DFT results

WC run on HfTi2O6 in C2, #5 (remark: doubtful: it includes the strain energy of another functional's geometry) finished: heat of formation = -3.10 eV per atom
PBEsol run on AgCuRu in P3m1 finished: heat of formation = 0.34 eV per atom
PBEsol run on HfZrTiN3 in I4mm, #107 finished: heat of formation = -1.93 eV per atom
WC run on In2O in Pn-3m finished: heat of formation = -0.36 eV per atom
LDA run on Pb2SSe in P-1, P-1 order finished: heat of formation = -0.57 eV per atom
WC run on PtNi3GeSi3 in Pm, #6 (remark: doubtful: it includes the strain energy of another functional's geometry) finished: heat of formation = -0.54 eV per atom
SCAN run on WSiO4 in Pnc2, #30 (remark: doubtful: it includes the strain energy of another functional's geometry) finished: heat of formation = -2.22 eV per atom
PBE run on PbCdSSe in P-6m2, #187 (remark: doubtful: it includes the strain energy of another functional's geometry) finished: heat of formation = -0.40 eV per atom
PBE run on Ta3WC4 in C2/c, #15 finished: heat of formation = -0.44 eV per atom
PET-OMat-S (machine-learned potential) run on MoReS3Te in P3m1 (remark: doubtful: it includes the strain energy of another functional's geometry) finished: heat of formation = -0.37 eV per atom
SevenNet-0 (machine-learned potential) run on LiNbO3-type MgTiO3 in R3c finished: heat of formation = -2.97 eV per atom [experimental value: MgTiO3 (R-3): formation enthalpy = -1570 kJ/mol, or -3.26 eV/atom (298 K, Kubaschewski's thermochemical tables)]
PBE run on YTaO4 in Cmmm, #65 finished: heat of formation = -3.16 eV per atom [experimental value: YTaO4 (M' monoclinic, P2/c): formation enthalpy = -2067 kJ/mol (powder, 298 K, oxide melt solution calorimetry with literature oxide enthalpies)]
PBE run on La2Ag4PbGa in R-3m, #166 finished: heat of formation = -0.31 eV per atom
MACE-MPA-0+D3(BJ) (machine-learned potential) run on CaAl2HfO6 in P4/mmm, #123 finished: heat of formation = -3.15 eV per atom
AM05 run on W3GeSi5 in Cm, #8 finished: heat of formation = -0.42 eV per atom
MACE-MPA-0 (machine-learned potential) run on Sr2SbNbO6 in Pmm2, #25 (remark: doubtful: it includes the strain energy of another functional's geometry) finished: heat of formation = -2.50 eV per atom